Calculated properties

With r²SCAN, we obtain for triclinic RbBa<sub>2</sub>Al<sub>5</sub>Si<sub>3</sub>O<sub>16</sub> (space group P1) an atomic volume of 15.2 Å³ per atom.
With r2SCAN+rVV10, we obtain for rhombohedral Al<sub>2</sub>VS<sub>4</sub> (space group R-3m) a D<sub>calc</sub> of 2.78 g/cm^3, a decomposition energy (negative if stable) of 19 meV per atom and an E<sub>coh</sub> per atom of 4.80 eV atom⁻¹.
With PBEsol, we obtain for monoclinic Lu<sub>5</sub>Zr<sub>2</sub>TiN<sub>8</sub> (space group C2/m) (wavelength: 555, thickness: 200) a smallest principal value of ħω_p of 5.36 eV, a ratio of the second-largest to the largest principal plasma energy of 1, a transparency bandwidth above the lowest plasmon energy of 0.00 eV, a reflectance at 555 nm of 23 %, a quasi-static Q<sub>LSPR</sub> (−ε<sub>1</sub>/ε<sub>2</sub>) at 555 nm of 0.00 and a color coordinate L* of 53.
With r²SCAN, we obtain for antiperovskite Ca<sub>3</sub>BiN a net spin moment of 0.00 Bohr magnetons per atom.
With HSE06, we obtain for orthorhombic Mg<sub>3</sub>In<sub>2</sub>GaAs<sub>3</sub>Se<sub>3</sub> (space group Pmm2) a decomposition energy (negative if stable) of 47 meV per atom.
With r2SCAN+rVV10, we obtain for cubic ordered Mg<sub>0.75</sub>Zn<sub>0.25</sub>O (space group Pm-3m) an atomic volume of 9.3 Å³ per atom.
With BEEF-vdW, we obtain for the lanthanum bismuth aluminum oxide La₂BiAl₃O₉ (space group P3̄c1, No. 165) a D<sub>calc</sub> of 7.02 g/cm^3.
Calculations on tetragonal MgGa (space group P4<sub>2</sub>/mnm) with r²SCAN yield a shear modulus μ of 7 GPa and an elastic modulus of 21 GPa.
Calculations on tetragonal CuPN<sub>2</sub> (space group I-42d) (temperature: 300, mass of: Cu, mass: 6.9) with Boltzmann equation in the hybrid HSE06, with Cu's mass set to 6.9 yield a direction-averaged lattice thermal conductivity κ<sub>lat</sub> at 300 K from the HSE06 phonon BTE with one element's atomic mass altered of 37.91 W m⁻¹ K⁻¹, a largest eigenvalue of the κ<sub>l</sub> tensor at 300 K (Peierls–Boltzmann equation, HSE06, mass of one species rescaled) of 47.02 W m⁻¹ K⁻¹, a lowest directional κ<sub>L</sub> at 300 K from the HSE06 phonon Boltzmann transport equation with one element's mass modified of 33.35 W m⁻¹ K⁻¹, a κ<sub>L</sub>,max/κ<sub>L</sub>,min at 300 K (HSE06 phonon BTE, mass of one element altered) of 1.41, a directionally averaged lattice thermal conductivity of the isotopically pure crystal at 300 K from the Boltzmann transport equation using HSE06, with an altered atomic mass for one element of 38.05 W m⁻¹ K⁻¹ and an average fractional linewidth Γ/ω at T = 300 K from the HSE06 phonon BTE with a fictitious mass for one atomic species of 0.84 %.
With r²SCAN, we obtain for D019 Fe3Sn (space group P63/mmc) a D<sub>calc</sub> of 8.40 g/cm^3, a decomposition energy (negative if stable) of 68 meV per atom, an E<sub>coh</sub> per atom of 4.23 eV atom⁻¹ and an electronic density of states at the Fermi level N(E<sub>F</sub>) of 0.55 per eV per atom.
Calculations on iseite (Mn<sub>2</sub>Mo<sub>3</sub>O<sub>8</sub>) with r2SCANh yield an atomic volume of 11.4 Å³ per atom. In experiments on it, the volume is 11.48 Å³/atom (293 K, diffraction).
Calculations on tetragonal CuBeAuGeTe<sub>4</sub> (space group I-4) (temperature: 600, bands: hse06, carriers: electrons, doping: 19) with strained cells' levels (r2SCAN, without spin-orbit coupling) yield a deformation potential Ξ of the conduction band of 4.5 eV.